crystal & symmetry & case & observed & theory & computed lowest direct band-gap energy E_dir [eV] \\
\hline
rock-salt NaBr & Fm-3m & - & band gap = 7.1 eV & DFT (LDA) & 4.063 \\
CaMg2Bi2 intermetallic & P-3m1 & uniaxial ε_[0001] = +3%, ε⊥ = 0 & - & HSE06@PBE & 1.066 \\
strontium calcium hafnium oxide (SrCaHf2O6) & P4/mmm & - & - & DFT-PBEsol & 3.918 \\
Bi3InSe3Te3 & R3m & - & - & PBE+D3(BJ) & 0.503 \\